Simulation summary

formula; symmetry; case; theory; remark; result; experimental value
Zn5PbSeTe5; P3m1, #156; -; PET-MAD-S 1.6 (machine-learned potential); without LO-TO splitting; highest Γ-point phonon frequency 206 1/cm; -
Mn2CuO3; I4/mmm, #139; -; SevenNet-0 (machine-learned potential); -; "c44 41.57 GPa; Poisson's ratio (Voigt–Reuss–Hill average) 0.391; longitudinal sound velocity v_l (polycrystalline) 5.674 km s⁻¹; S-wave velocity of the polycrystalline material 2.400 km s⁻¹; Debye temperature derived from elastic moduli 367.3 K"; -
VN; P63/mmc; -; DFT (PBEsol); -; enthalpy of formation -1.30 eV per atom; VN (Fm-3m): formation enthalpy = -217.5 kJ/mol, or -1.127 eV/atom (298 K)
Sn3MgO4; P4mm, #99; -; DFT (PBEsol); doubtful: it includes the strain energy of another functional's geometry; enthalpy of formation -1.48 eV per atom; -
ordered Si0.5Ge0.5; Pmma, #51; +2.4% biaxial strain in the (100) plane; WC; -; minimum optical phonon frequency ω_min at the Γ point (imaginary modes negative) 105.5 1/cm; -
Ti2Zr2Si3Ge; Pm, #6; -; MACE-MPA-0 (machine-learned potential); -; enthalpy of formation -0.80 eV per atom; -
MnHgTe2; Cm, #8; -; r2SCAN meta-GGA; -; maximum spin magnetic moment on a single atom 4.364 μ_B; -
RuSc3C4; Immm, #71; -; DFT (PBE); -; density of states within about 0.2 eV of the Fermi energy 0.363 states/eV per atom; -
zinc-blende InAs; F-43m; +2% biaxial strain in the (110) plane; SevenNet-l3i5 (machine-learned potential); -; V/N 30.4 Å^3/atom; unstrained InAs (F-43m): volume = 27.79 Å³/atom (diffraction)
Sn2GeSiN4; Pmc2_1, #26; -; DFT (PBEsol); -; average electron effective mass 0.29 mₑ; -
Ta2SrBaO6; Fm-3m, #225; -; DFT (PBEsol); -; enthalpy of formation -3.01 eV per atom; -
CdPSe3; -; ultrathin sheet, +1% biaxial strain in its plane; HSE06@PBE; -; EA 3.92 eV; -
InAuPdSn; P3m1; -; MACE-MPA-0 (machine-learned potential); -; bulk modulus 78 GPa; -
ordered TiSi0.5Ge0.5; Pmmm, #47; +1.5% shear strain between [010] and [001]; PET-MAD-S 1.6 (machine-learned potential); -; "elastic strain energy 0.082 meV atom⁻¹; shear stress component 0.067 GPa"; -
Hf2ZrTaO8; Pmm2; -; MACE-MPA-0 (machine-learned potential); -; V/N 11.2 Å^3/atom; -
SnWS2Se2; P2/m; -; r2SCAN+rVV10; -; density of states within about 0.2 eV of the Fermi energy 0.340 states/eV per atom; -
CuSnO2; P4mm; -; MACE-MPA-0 (machine-learned potential); doubtful: it includes the strain energy of another functional's geometry; enthalpy of formation -0.94 eV per atom; -
TaMg2ScO6; Fm-3m, #225; -; DFT (PBE); -; theoretical E_g 1.06 eV; -
CrCa2SbO5; Ima2, #46; -; PBE+U; -; maximum spin magnetic moment on a single atom 2.860 μ_B; -
Hf2GeSiO8; I-4; +2.4% biaxial strain in the (110) plane; MACE-MPA-0 (machine-learned potential); -; "elastic strain energy 12.81 meV atom⁻¹; mean in-plane stress (negative in compression) 8.034 GPa"; -
Cu2CaSrSb2; P-3m1, #164; -; PET-OMat-S (machine-learned potential); -; V/N 24.9 Å^3/atom; -
Ga4SbAs2P; P-42m, #111; +2% biaxial strain in the (001) plane; DFT (PBEsol); -; "elastic strain energy 5.817 meV atom⁻¹; mean in-plane stress (negative in compression) 1.897 GPa"; -
Zn2CdMg2Te5; Imm2, #44; -; DFT (PBEsol); -; "minimum optical phonon frequency ω_min at the Γ point (imaginary modes negative) 31.65 1/cm; ε_∞ (isotropic average) 7.528; n_∞ (orientational average) 2.744"; -
A15 GaMo3; Pm-3n, #223; -; SCAN; -; density of states within about 0.2 eV of the Fermi energy 0.435 states/eV per atom; -
Al4FeHgSe8; F-43m, #216; +2.25% biaxial strain in the (001) plane; DFT (PBEsol); -; "theoretical density 5.353 g/cc; mean nearest-neighbour (NN) spacing 2.503 Å; shortest bond length from Hg to its first coordination sphere 2.588 Å; longest Hg–neighbour distance in the first coordination sphere 2.588 Å; strain component in the direction normal to (001) -2.910 %"; -
SnSSe; P6_3mc, #186; -; DFT-LDA; -; theoretical E_g 0.00 eV; SnSSe (alloy, P-3m1): band gap = 1.59 eV (nanostructure, diffuse reflectance)
lithium aluminum diselenide; R-3m, #166; -; HSE06@PBE; -; theoretical E_g 2.34 eV; LiAlSe2 (Pna21): band gap = 3.6 eV (powder, optical band gap)
ordered GaAs0.25Sb0.75; Amm2, #38; Amm2 order with 42% unlike pairs; DFT (PBE); -; V/N 28.4 Å^3/atom; -
GeSb2Se2Te2; -; ultrathin sheet, -1.5% biaxial strain in its plane; HSE06@PBE; doubtful; ionization energy 5.76 eV; -
WMoS2Te2; -; sheet; MS2; doubtful; EA 5.01 eV; -
Ta2NbTe6; Cm; -0.75% biaxial strain in the (100) plane; PBE+D3(BJ); -; "longest Nb–neighbour distance in the first coordination sphere 2.892 Å; strain component in the direction normal to (100) 0.746 %"; -
GaIn3P3As; Amm2, #38; -; DFT (PBE); -; V/N 26.0 Å^3/atom; -